Computed values

When MgH2 (P42/mnm) is measured, the formation enthalpy is -74 kJ/mol (from hydrogen-saturated metal and H2 gas, van't Hoff plot).
Q: What does r²SCAN give for tetragonal magnesium hydride?
A: The E_f is -0.27 eV/atom.

Q: What does r²SCAN give for Ti2InN in P63/mmc?
A: The E_f is -1.20 eV/atom.

Task: estimate the r²SCAN result for ReAl2 in I4/mmm.
Answer: E_f -0.29 eV/atom

Q: What does r²SCAN give for trigonal Cs2LiGaF6 in P-3m1?
A: The E_f is -3.08 eV/atom.

Q: What does r2SCAN+rVV10 give for tetragonal LiLaSbAs in P4/nmm?
A: The E_f is -1.17 eV/atom.

Q: What does r2SCAN+rVV10 give for trigonal Na2Zr(OH)6 in P-3?
A: The E_f is -1.79 eV/atom.

Task: estimate the r²SCAN result for Rh2IrH2 in I4/mmm.
Answer: E_f 0.12 eV/atom

Task: estimate the r²SCAN result for TiTc2Al in Fm-3m.
Answer: E_f -0.41 eV/atom

Task: estimate the r2SCAN+rVV10 result for orthorhombic Tl2TeS2 in Imm2.
Answer: E_f -0.27 eV/atom

Task: estimate the r²SCAN result for orthorhombic NbP3 in Pnma.
Answer: E_f -0.38 eV/atom

Task: estimate the rev-vdW-DF2 result for CaBi2Cl2 in R-3m.
Answer: E_f -1.48 eV/atom

Q: What does r²SCAN give for monoclinic Li2BiInS4 in C2/c?
A: The E_f is -0.94 eV/atom.

Q: What does r²SCAN give for orthorhombic NaCa2Cu3Sb3 in Pnma?
A: The E_f is -0.60 eV/atom.

Task: estimate the r²SCAN result for rhombohedral CoMoN2 in R3m.
Answer: E_f -0.31 eV/atom

Q: What does GGA-PBEsol give for LaBiNb2O8 in C2?
A: The E_f is -2.69 eV/atom.

Task: estimate the optB86b-vdW result for trigonal TaNbSe2Cl2 in P3m1.
Answer: E_f -1.15 eV/atom

Task: estimate the rev-vdW-DF2 result for cesium silver indium chloride double perovskite.
Answer: E_f -1.56 eV/atom

Q: What does r2SCAN+rVV10 give for orthorhombic SiCH2Br2 in Ama2?
A: The E_f is -0.52 eV/atom.

Task: estimate the HSE06+D3 result for trigonal MgSnSb2Br4 in P3m1.
Answer: E_f -0.84 eV/atom

Q: What does r²SCAN give for monoclinic IrSbAs in P2_1/c?
A: The E_f is -0.52 eV/atom.

Q: What does vdW-DF-cx give for tetragonal Sr2Ag in I4/mmm?
A: The E_f is -0.18 eV/atom.

As measured, In2Se3 (R3m) has a formation enthalpy of -275.8 kJ/mol (recommended value from an assessment of experiments).
Q: What does r²SCAN give for In2Se3 in R3m?
A: The E_f is -0.69 eV/atom.

Q: What does r²SCAN give for Th2PoO6 in Imm2?
A: The E_f is -3.12 eV/atom.

Q: What does r²SCAN give for monoclinic IrPd6Pt9P2 in C2/m?
A: The E_f is -0.19 eV/atom.